hybrid DFT (HSE06) gives a (2 0 -1)-oriented surface of Cu2TiS3 (C2/m, no. 12) (S-terminated, with S and Ti beneath, from the bulk band edges) a VBM depth below vacuum of 5.9 eV.
hybrid DFT (HSE06) predicts that a Si dopant on a Ga site in InGa7O12 (P-1, no. 2) (Wyck. 2i, x/a = 0.42, y/b = 0.41, z/c = 0.79) has a (0/+1) donor level above the valence band of 3.91 eV and a (0/+1) donor level below the conduction band of 0.03 eV.
DD-RSH-CAM gives Cu vacancy in Cu2Ga2SeS3 (C2) a (−1/0) acceptor level above the valence band of 0.07 eV and a (−1/0) acceptor level below the conduction band of 2.45 eV.
r2SCAN+rVV10 with HSE06 band edges gives the Ti vacancy in Ba2TiS4 (P2_1/m, no. 11) a zero-phonon line for electron capture in charge state -1 of 1.71 eV, a structural relaxation energy after a defect of charge -1 captures an electron of 1.10 eV, a mean phonon energy of the q → q − 1 electron-capture transition with q = -1 of 23 meV, a lower-bound estimate of the Huang–Rhys parameter S for electron trapping in charge state -1 of 46.6, a classical electron capture barrier for charge state -1 of 0.09 eV and an emission maximum assuming radiative electron capture by a center of charge -1 of 0.61 eV.
r2SCAN with HSE06 band edges predicts that a Ni dopant on a Mg site in cubic magnesium phosphide (in the growth limit that most favours this defect) (remark: further charges may be stable) has a formation energy E_f of the defect with charge +1 for a Fermi level at the top of the valence band of 1.24 eV, a formation energy E_f of the defect with charge 0 for a Fermi level at the top of the valence band of 1.82 eV, a formation energy E_f of the defect with charge -1 for a Fermi level at the top of the valence band of 3.49 eV and a formation energy E_f of the defect with charge -2 for a Fermi level at the top of the valence band of 5.79 eV.
DFT (r2SCAN) gives a chemically disordered alloy of GexSi1−xO2 (x = 0.929) (P4_2/mnm, no. 136) an average first-neighbour Ge–O interatomic distance of 1.89 Å and an average first-neighbour Si–O interatomic distance of 1.81 Å.
hybrid DFT (HSE06) predicts that Li on Sr's site in Sr2GaSiP (P21/m) (site 2e at 0.18 0.25 0.4) has a (−1/0) acceptor level above the valence band of 0.00 eV and a (−1/0) acceptor level below the conduction band of 0.44 eV.
DFT (r2SCAN) predicts that monoclinic Nb6C5 has a cell volume per atom of 12 Å³ per atom. Measurements on it find a volume of 12.00 Å³/atom (diffraction).
r2SCAN with HSE06 band edges predicts that an Al dopant on a Ge site in K2ZrGe2O7 (C2/c, no. 15) (remark: further charges may be stable) has a number of unpaired spins in charge state 0 of 1 and a number of unpaired spins in charge state -1 of 0.00.
DFT (r2SCAN) predicts that Cu2NiF5 (Cmcm) has a magnetic moment per atom of 0.0 Bohr magnetons per atom.
hybrid DFT (HSE06) predicts that W on N's site in YWN3 (C2/c) (site 8f at 0.13 0.24 0.15) (remark: further charges may be stable) has a (+1/+2) double donor level above the valence band of 1.90 eV, a (+1/+2) double donor level below the conduction band of 1.47 eV, a (−1/+1) transition level above the valence band of 2.93 eV, a (−1/+1) transition level below the conduction band of 0.45 eV, a (−2/−1) double acceptor level above the valence band of 3.16 eV and a (−2/−1) double acceptor level below the conduction band of 0.21 eV.
DFT (r2SCAN) gives a (1 1 1)-oriented surface of beta-ruthenium tetraphosphide (P-1, no. 2) (P-terminated, with P and Ru beneath) a theoretical surface band gap of 0.00 eV.
hybrid DFT (HSE06) predicts that a chemically disordered alloy of GaxV1−xN (x = 0.625) (P6_3mc, no. 186) has a theoretical band gap of 1.8 eV.
hybrid DFT (HSE06) gives the N–C complex (N_C–C_Si) in β-silicon carbide (remark: shallow levels aren't counted) a highest stable charge state q_max of 1 e and a min. stable charge state of 0 e.
DFT (r2SCAN) gives the (101) surface of PrAsSe (P4/nmm) (ending in Se over As) an outward displacement of the outermost Se atoms relative to the slab centre of 0.14 Å.
DFT (r2SCAN) predicts that the neutral Si vacancy in ErCo3Si2 (Imma, no. 74) (in the silicon-rich limit) has an E_form of 3.6 eV.
DFT (r2SCAN) predicts that a (0 1 1)-oriented surface of Ga(SO4)F (P-1, no. 2) (O-terminated, with S beneath) has an outward displacement of the outermost O atoms relative to the slab centre of 0.11 Å.
r2SCAN with HSE06 band edges gives antisite N on the Ga sublattice in GaAlN2 (Pmc2_1, no. 26) a ZPL energy for hole capture by the 0 charge state of 2.22 eV, a reorganisation energy λ for hole capture by a centre of charge 0 of 0.83 eV, an average phonon energy ⟨ħω⟩ for hole trapping at a defect of charge 0 of 54 meV, a classical hole capture barrier from the configuration coordinate diagram (initial charge 0) of 0.57 eV, a peak photon energy emitted if hole capture by the 0 charge state is radiative of 1.38 eV and a photoluminescence linewidth at 300 K for recombination of a valence-band hole with the defect in charge state 0 of 0.57 eV.
DFT (r2SCAN) predicts that the (001) surface of Tb2Ni2In (Cmmm) (ending in half a plane of Tb over Ni2In) has a surface energy per unit area of 1.5 J m-2.
DFT (r2SCAN) predicts that a dilute Fe solute in HfAl4C4 (P-3m1) (remark: it replaces Al) has a solution energy referenced to the solute chemical potential at saturation of 1.64 eV, a ΔV on adding the solute of -0.6 Å³ per solute atom and a magnetic moment m of the solute of 3.0 μ_B.
DFT (r2SCAN) predicts that the (110) surface of Ba2AgMoO6 (C2/m) (ending in half a plane of Ag over BaO2) has a surface energy per unit area of 0.7 J m-2.
hybrid DFT (HSE06) predicts that the As vacancy in Ga4Sb3As (P-43m, no. 215) (remark: further charges may be stable) has a (−1/+1) transition level above the valence band of 0.42 eV and a (−1/+1) transition level below the conduction band of 0.05 eV.
r2SCAN with HSE06 band edges gives antisite S on the Zn sublattice in Y2ZnS4 (Pnma, no. 62) (in the growth limit that most favours this defect) a formation energy E_f of the defect with charge +4 for a Fermi level at the top of the valence band of 0.83 eV, a formation energy E_f of the defect with charge +2 for a Fermi level at the top of the valence band of 0.04 eV, a formation energy E_f of the defect with charge +1 for a Fermi level at the top of the valence band of 0.80 eV, a formation energy E_f of the defect with charge 0 for a Fermi level at the top of the valence band of 1.77 eV, a formation energy E_f of the defect with charge -1 for a Fermi level at the top of the valence band of 3.07 eV and a formation energy E_f of the defect with charge -2 for a Fermi level at the top of the valence band of 4.50 eV.
DFT (r2SCAN) predicts that a (0 0 1)-oriented surface of LiSrP3O9 (P-1, no. 2) (O-terminated, with P, O, O and 2 O beneath) has an ESS − EV (filled surface states) of 1.30 eV and a mean in-plane tensile surface stress of 0.5 N/m.